First-principles data

According to SevenNet-0 (machine-learned potential), EuLi4P3 in P4/mmm has a lowest zone-center optical phonon frequency (negative if imaginary) of 102.4 cm-1.
According to GGA-PBEsol, Fe3Co4Pd in Pm (-1.5% biaxial strain in the (001) plane) has a mean atomic volume of 11 A^3/atom.
According to EAM (force field), PtCoAl in P63/mmc has a shear modulus (VRH average) of 22.02 GPa, a Young's modulus (Voigt–Reuss–Hill average) of 62.93 GPa, an energy per atom referenced to the C2/m structure of 125.2 meV per atom, a Poisson's ratio (Voigt–Reuss–Hill average) of 0.429, a polycrystalline longitudinal elastic wave velocity vl of 3.914 km/s and a polycrystalline transverse sound velocity of 1.379 km/s.
At the GAM level, ordered Hg0.6Zn0.4Se in R3m shows a formation energy per atom of -0.2 eV/atom.
At the PET-OMAD-S+D3(BJ) (machine-learned potential) level, C16H11BrO in P1 shows a mean atomic volume of 10 A^3/atom.
According to r²SCAN, SrAl2O4 in P21 (-1% biaxial strain in the (100) plane) has a lattice parameter a of 5.207 Å, a lattice constant b of 8.725 Å, a unit-cell edge length c of 8.367 Å, a crystallographic density Dx of 3.599 g/cm³, a nearest-neighbor distance averaged over all atoms of 1.858 Å and a minimum distance from O to its nearest neighbors of 1.742 Å. Experimentally, SrAl2O4 (P21) has a = 8.447, b = 8.816, c = 5.163 Å (diffraction, on the paper's own axes).
At the GGA-PBEsol level, V2WO8 in Cmm2 (under biaxial strain of +1% in the (001) plane) shows a reciprocal of the direction-averaged inverse hole effective mass of 1.911 m0, a strain energy Es of 3.000 meV per atom and a ⟨σ∥⟩ (tension positive) of 4.037 GPa.
At the rVV10 level, CAl4F6O in R3m shows a mean atomic volume of 19 A^3/atom.
At the MS1 level, Ni2CoGaO6 in R3 (under biaxial strain of +3% in the (0001) plane) shows a maximum site-projected spin moment of 1.493 μ_B.
According to SevenNet-0 (machine-learned potential), Ti2W2Co2NiPt in Cmmm has a shear modulus (VRH average) of 57.68 GPa, a Young's modulus (Voigt–Reuss–Hill average) of 160.1 GPa, a Poisson's ratio (Voigt–Reuss–Hill average) of 0.388, a polycrystalline longitudinal elastic wave velocity vl of 4.983 km/s, a polycrystalline transverse sound velocity of 2.134 km/s and a θD from elastic constants of 300.2 K.
At the GGA-PBEsol level, Fe3Ni in Immm (at 4 GPa) shows a net magnetization of 2.0 μ_B/atom.
According to SevenNet-l3i5 (machine-learned potential), manganese germanium nitride (MnGeN2) in R-3m (remark: not the ground state) has a formation energy per atom of 0.1 eV/atom.
At the GGA-PBEsol level, Ba4Zr3O10 in I4/mmm (under 8 GPa pressure) shows an average electron effective mass of 0.49 m0.
According to r2SCAN+rVV10, C6H2Br2N2O in P212121 (under 4 GPa pressure) has a theoretical bandgap energy of 1.9 eV.
According to GGA-PBEsol, LaRu2GeSi in I4mm has a lattice parameter a of 4.231 Å, a unit-cell edge length c of 9.956 Å, a crystallographic density Dx of 8.233 g/cm³ and a nearest-neighbor distance averaged over all atoms of 2.553 Å.
According to GGA-PBEsol, ordered Ba0.5Sr0.5ZrO3 in P4mm (constrained to the BaSrTi2O6 lattice) has a nearest-neighbor distance averaged over all atoms of 2.101 Å and a ⟨dNN⟩ (Zr site, 6-fold coordination) of 1.974 Å.
According to B1WC, chalcopyrite copper gallium telluride (uniaxial strain ε = +1% along [110]) has a theoretical bandgap energy of 1.2 eV. In experiments on unstrained CuGaTe2 (chalcopyrite, I-42d), the band gap is 1.23 eV.
According to GGA-PBEsol, Nb8Fe in Fmmm (under 4 GPa pressure) has a mean atomic volume of 16 A^3/atom.
According to GGA-PBEsol, NaPb3Ta2O9 in P-3m1 has a formation energy per atom of -1.9 eV/atom.
At the r²SCAN level, UAuC2 in P4/nmm (remark: doubtful) shows a mean atomic volume of 16 A^3/atom.
At the HSE06+D3 level, ZrSn2S4Se2 in Cm (uniaxial strain ε = +1.6% along [010]) shows a largest Se–ligand distance in the first coordination shell of 2.794 Å and a ⟨ε⊥⟩ of -0.427 %.
According to DFT-LDA, WAu5 in P-62m (+2.4% biaxial strain in the (0001) plane) has a theoretical bandgap energy of 0.0 eV.
According to rVV10, Ti2ZrMoTe8 in P2/m has a density of electronic states g(E) within roughly 0.4 eV on either side of the Fermi level of 0.599 states/eV per atom, a near-EF spin polarization of 5.93 % and a maximum site-projected spin moment of 0.962 μ_B.
At the HSE level, La2Cu2O5 in Pbam (+1.6% (100) biaxial strain, out-of-plane dimension fixed) shows a theoretical bandgap energy of 0.0 eV.
According to GGA-PBEsol, Ba4N2S in Fd-3m has an average electron effective mass of 0.41 m0.
According to GGA-PBEsol, CuY in Pm-3m has a density of electronic states g(E) within roughly 0.2 eV on either side of the Fermi level of 0.583 states/eV per atom and an average vF of 5.839 10⁵ m/s.
At the HSE06+D3 level, C2N2Te in Cmce (at 1.5 GPa) shows a mean atomic volume of 20 A^3/atom.
According to GFN1-xTB (tight binding), Be4CdTe5 in I-4m2 has a mean atomic volume of 24 A^3/atom.
According to HSE, ordered Al2CS0.5Se0.5 in I-4 has a formation energy per atom of -0.6 eV/atom.
According to DFT-LDA, MnCoAl4O8 in F-43m (remark: not the ground state) has a net magnetization of 0.6 μ_B/atom.
According to GGA-PBEsol, ReCo3 in P63/mmc (constrained to the ReIr3 lattice) has a θD from elastic constants of 318.8 K.
At the DFT-LDA level, ordered Mg0.5Cd0.5S in Pmn21 (remark: doubtful: it includes the strain energy of another functional's geometry) shows a total-energy difference E − E(ordered Pmc21) of 0.073 meV per atom.